Simulation summary

Mo₃Se₈Ta (Cm, #8); r2SCAN+D3(BJ); average spacing between adjacent layers: 6.385 Å
Ru, (10-10) film, about 12 Å thick, with Ni for the outermost Ru; PBEsol; theoretical VBM–CBM gap: 0.00 eV
PdNi (R-3m), (11-20) surface, 6.6 Å film; SevenNet-0 (machine-learned potential); surface energy: 1.60 J/m2
CoPW(001) surface (Pnma, #62), 13.4 Å thick film; revPBE (remark: doubtful: it includes the strain energy of another functional's geometry); surface energy: 2.39 J/m2
O₅Ta₂(010) surface (Pmmn, #59), 19.5 Å thick film; PET-MAD-S 1.6 (machine-learned potential); surface energy: 0.78 J/m2
Ga₂La (Imma, #74); optB86b-vdW (remark: doubtful: it includes the strain energy of another functional's geometry); formation energy per atom: -0.67 eV per atom; vs measured: Ga2La (P6/mmm): formation enthalpy = -208 kJ/mol (give or take 0.025, by direct synthesis calorimetry)
AlB5N6 (R3), Si substituting for N (site 1 of 4), 1 in 24; LAK; net μ_spin per cell: 1 μ_B; largest single-site spin moment (m_max): 0.258 μ_B
SnSiO4 (Cmmm), (010) surface, 9.8 Å film; PBE; ionization potential (IP): 7.00 eV
ordered AlAs₀.₂₅Sb₀.₇₅(010) surface (Cm, #8), 4.3 Å thick film; LDA; theoretical lowest direct band-gap energy E_dir: 1.672 eV
tetrataenite (FeNi), (110) face, 5.2 Å thick film; r2SCAN; density of states within about 0.2 eV of the Fermi energy: 0.866 states/eV per atom; DOS spin polarization near EF: -60.05 %; largest single-site spin moment (m_max): 3.138 μ_B
ordered Hf₀.₅Ti₀.₅SSe (Pm, #6), two-dimensional crystal, 1L nanosheet; rev-vdW-DF2; energy of cleavage: 0.36 J/m2
Cd2ZnSSe2 (Cm), Cu substituting for Zn (next to 1 S and 3 Se), 16.7% Cu; r2SCAN+D4 (remark: doubtful: the moment doesn't fit the electron count, so bands are partly filled on this k-mesh); net μ_spin per cell: 0.793 μ_B; largest single-site spin moment (m_max): 0.293 μ_B
ordered SnSe₀.₅Te₀.₅(100) surface (C2/m, #12), 21.3 Å thick film; LDA; surface energy: 0.43 J/m2
CuPd2PAs (Pmm2); PBEsol; lattice constant a: 3.830 Å; lattice constant b: 4.097 Å; c: 5.447 Å; density ρ: 7.427 g cm⁻³; mean nearest-neighbor separation: 2.364 Å; mean interatomic distance between copper and its 6 nearest neighbouring atoms: 2.517 Å
Pb3Sn2S2Se3 (Cm), Bi substituting for Pb (site 1 of 3), 1 in 9; PBEsol (remark: doubtful); ΔE_sub: 0.75 eV
MgHgO2 (P3m1); PBE (remark: doubtful: it includes the strain energy of another functional's geometry); formation energy per atom: -1.47 eV per atom
ordered WS₁.₅Te₀.₅ (P3m1, #156), As(S) (site 3 of 3), on 1 of 12 sublattice sites; LDA (remark: doubtful: it includes the strain energy of another functional's geometry); ΔE_sub: 1.83 eV
zinc-blende SiGe (F-43m), (110) surface, 9.9 Å film, hydrogen-capped; revTPSS; ionization potential (IP): 4.61 eV
β-Ga₂Se₃(010) surface, 6.0 Å thick film; r2SCAN+D3(BJ) (remark: doubtful: it includes the strain energy of another functional's geometry); surface energy: 0.47 J/m2
ordered GaTe₀.₅Se₀.₅ (P3m1, #156); PBE+D3(BJ); lattice constant a: 3.932 Å; c: 32.58 Å
Ga₂MgSc₂(100) surface (P4/mbm, #127), 14.5 Å thick film; PBEsol; surface energy: 1.58 J/m2
Pb₂SeSnTe₂(101̄0) surface (P3̄m1, #164), 15.7 Å thick film; PBE; ionization potential (IP): 4.39 eV
ordered Zr₀.₅Ti₀.₅O₂ (P2₁/m, #11); PBE; lattice constant a: 5.369 Å; lattice constant b: 3.459 Å; c: 7.413 Å; density ρ: 5.029 g cm⁻³; mean nearest-neighbor separation: 1.977 Å; ∠(a, c) of the conventional cell: 103.0 deg; vs measured: Zr0.5Ti0.5O2 (orthorhombic, Pbcn): density = 5.15 g/cm³ (theoretical density from unit cell)
Co₂Si₆V (P3̄m1, #164), In(Si) (next to 1 Co, 3 Si and 3 V), on 1 of 24 sublattice sites; PBE; density of states within about 0.4 eV of the Fermi energy: 0.476 states/eV per atom
ordered W₀.₅Mo₀.₅Te₂ (P6̄m2, #187), neutral Mo(Te) (next to 3 Mo), 24 atoms per supercell, pure elements as reference; MACE-MPA-0 (machine-learned potential) (remark: doubtful: it includes the strain energy of another functional's geometry); energy of formation: 3.31 eV
IrO₄W (I4₁md, #109), neutral Ir(W), calculated in a cell of 24 atoms; PBEsol; density of states within about 0.4 eV of the Fermi energy: 0.392 states/eV per atom
AlGeMn, thin film exposing the (100) face, ~8 Å thick, outermost Mn replaced by Fe; RPBE; density of states within about 0.2 eV of the Fermi energy: 0.552 states/eV per atom; DOS spin polarization near EF: -27.68 %; largest single-site spin moment (m_max): 2.458 μ_B
fluorite-type Cl₂Sr(110) surface (Fm3̄m, #225), 7.3 Å thick film; r2SCAN; ionization potential (IP): 6.26 eV
CoRuSi₂(110) surface (P4/mmm, #123), 4.1 Å thick film; PBEsol; surface energy: 1.67 J/m2
Al₂CuTi (Pmn2₁, #31); PBE; density of states within about 0.2 eV of the Fermi energy: 0.533 states/eV per atom
ε-Cu3Sn (Pmmn), (100) surface, 6.4 Å film; PBEsol+D3(BJ) (remark: doubtful: it includes the strain energy of another functional's geometry); surface energy: 1.88 J/m2
hcp Ag, neutral Agᵢ, calculated in a cell of 36 atoms; PBEsol; maximum host-atom displacement Δr_max: 1.434 Å